| Formula | Symmetry | Case | Theory | Result | expt. |
|---|---|---|---|---|---|
| MoWSi4 | P4/nmm | +1% biaxial strain in the (001) plane | SevenNet-l3i5 (machine-learned potential) | volume 13.9 Å3/atom | - |
| HgMoIr2 | P4/mmm | - | WC+SOC | D(E) averaged from about 0.2 eV below to about 0.2 eV above EF 0.568 states/eV per atom; average Fermi velocity 5.655 10⁵ m/s | - |
| WRu₄ | I4/m | on the lattice of WAl4 | HSE12s | D(E) averaged from about 0.2 eV below to about 0.2 eV above EF 0.809 states/eV per atom | - |
| NpNi₂Si₂ | I4/mmm | +2.25% biaxial strain in the (110) plane, other dimensions held | PBEsol+SOC | magnetization M 0.00 μB/atom | - |
| ordered CsAl₀.₅Ga₀.₅C₂O₆ | P1̄ | - | DFT-PBEsol | E_onset (α = 10 μm⁻¹) 5.186 eV; spectral reflectance at 589 nm 7.655 %; real part of the complex refractive index at 589 nm 1.765; k (589 nm) 0.000; real part of the complex refractive index at 193 nm 2.140; k (193 nm) 0.549 | - |
| Ni₂Co₂PtAl₅ | C2/m | - | PET-OMat-S (machine-learned potential) | volume 12.5 Å3/atom | - |
| Pb₂CoPO₆ | Fm3̄m | - | MACE-MPA-0 (machine-learned potential) | lowest zone-centre optic mode frequency (negative when imaginary) -74.16 1/cm | - |
| HfMn₂Ga₅ | I4/mmm | no spin | BEEF-vdW | D(E) averaged from about 0.4 eV below to about 0.4 eV above EF 1.107 states/eV per atom | - |
| magnesium gallate (MgGa₂O₄) | Cmce | - | SevenNet-0+D3(BJ) (machine-learned potential) | volume 11.1 Å3/atom | - |
| gallium antimonide (GaSb) | Fm3̄m | - | DFT-HSE06 | K0 63 GPa | GaSb (F-43m): bulk modulus 57 GPa |
| ordered Ta₀.₅Nb₀.₅W₃ | Cmmm | - | DFT-HSE06 | ΔHf -0.07 eV per atom | - |
| LaZn2GeP | Cmcm | - | DFT-r2SCAN | D(E) averaged from about 0.2 eV below to about 0.2 eV above EF 0.206 states/eV per atom | - |
| Cs2PbCl5Br | I4mm | - | DFT-HSE06 | volume 35.2 Å3/atom | - |
| InAl₅SbAs₅ | Pmm2 | - | SevenNet-l3i5+D3(BJ) (machine-learned potential) | volume 24.7 Å3/atom | - |
| Sr2PtCu | P63/mmc | +3% biaxial strain in the (0001) plane | CHGNet 0.3.0 (machine-learned potential) | ΔE vs. the undeformed cell 12.71 meV per atom; mean in-plane normal stress in the tension-positive convention 2.151 GPa | - |
| BaYAgTe₃ | Cmcm | - | TASK | computed E_gap 1.55 eV | - |